At the rVV10 level, C6H8Cl6Cu2N4 (No. 2) (-0.8% equibiaxial strain in (001)) (remark: not the ground state) shows a largest atomic spin magnetic moment of 0.518 Bohr magnetons, a strain energy Es of 0.271 meV/atom and a ⟨σ∥⟩ (tension positive) of -0.314 GPa.

According to PBEsol+SOC, manganese(III) oxide (No. 148) has a largest atomic spin magnetic moment of 4.572 Bohr magnetons and a largest absolute orbital contribution to an atom's magnetic moment of 0.011 Bohr magnetons. When Mn2O3 (Pbca) is measured, the ordered moment is 4.2 μB (for Mn, 2 K, neutron powder diffraction).

According to r2SCAN+rVV10, double perovskite Ba2NiMoO6 has a largest atomic spin magnetic moment of 1.701 Bohr magnetons. As measured, it has an ordered moment of 2.04 μB (for Ni, by neutron diffraction, on a powder).

At the WC level, Ba2MnTeO6 (No. 225) shows a largest atomic spin magnetic moment of 4.066 Bohr magnetons. In experiments on it, the ordered moment is 4.34 μB (for Mn, 2.1 K, neutron powder diffraction).

At the r2SCAN+D3(BJ) level, VS3 (No. 2) (applied [100]–[010] shear of +3%) shows a largest atomic spin magnetic moment of 1.131 Bohr magnetons, a strain energy Es of 1.610 meV/atom and a shear stress τ of 0.976 GPa.

At the BLYP+U level, Mg2Cr2O7 (No. 12) (FM configuration) shows a largest atomic spin magnetic moment of 1.409 Bohr magnetons.

According to DFT-HSE06, rhombohedral chromium(III) chloride has a largest atomic spin magnetic moment of 2.965 Bohr magnetons. In the lab, it shows an ordered moment of 2.86 μB (single crystal, for Cr, 5.5 K, single-crystal neutron diffraction).

According to SOGGA11, PdFe2Te4 (No. 12) (↑↑↓↓) has a largest atomic spin magnetic moment of 0.791 Bohr magnetons and a relative energy ΔE (FM start = 0) of 25.03 meV per Fe atom.

At the DFT-HSE06 level, NiBi2O6 (P42/mnm) (spins alternating (001) planes) shows a largest atomic spin magnetic moment of 1.702 Bohr magnetons.

According to DFT-HSE06, SrCuCrS3 (No. 63) (FM configuration) has a largest atomic spin magnetic moment of 3.052 Bohr magnetons.

According to DFT-PBEsol, PbCoS2 (No. 129) (ferromagnetic configuration) (remark: doubtful) has a largest atomic spin magnetic moment of 0.133 Bohr magnetons.

According to HISS, CsUZrTe5 (Pmma) (+0.75% shear strain between [001] and [010]) has a largest atomic spin magnetic moment of 2.069 Bohr magnetons.